DFT results

Within PBEsol, the (001) surface of Hf2TiC3 (Immm) (19.1 Å film) is found to have a calculated band gap of 0.00 eV.
The point defect Cl(Se) (site 6 of 6) in ordered Sn0.125Ge0.875Se (Cm) (1 in 16) was studied in rVV10, where its substitution energy E_sub equals -0.10 eV.
Within TPSS, rock-salt PbSe (Fm-3m) is found to have a volume of 29.8 Å³ per atom. In the lab, PbSe (Fm-3m) shows a volume of 28.67 Å³/atom (298 K, diffraction).
Within HSE06@PBE, the point defect As(P) (site 3 of 5) in ordered Ga0.2Al0.8P (Cm) (1 in 15) is found to have a calculated largest energy gap near the Fermi level of 2.197 eV and a calculated gap between the highest occupied and lowest unoccupied levels of 2.197 eV.
Within SevenNet-l3i5 (machine-learned potential), a (10-10)-oriented NbSiC2 surface (P63mc) (11.0 Å film) is found to have a surface energy σ of 1.58 J m⁻².
Within LDA, the neutral point defect H(i) in ordered Ge0.1875Si0.8125 (Cm) (32-atom cell) is found to have a calculated largest energy gap near the Fermi level of 0.300 eV and a calculated gap between the highest occupied and lowest unoccupied levels of 0.000 eV.
a (100)-oriented GdCuAs2 surface (P4/nmm) (7.9 Å film) was studied in r2SCAN, where its E_vac − EF equals 4.00 eV.
The point defect As(S) (site 3 of 3) in Pb3S2Se (P-1) (1 in 12) was studied in PBEsol (remark: doubtful), where its substitution energy E_sub equals 1.50 eV.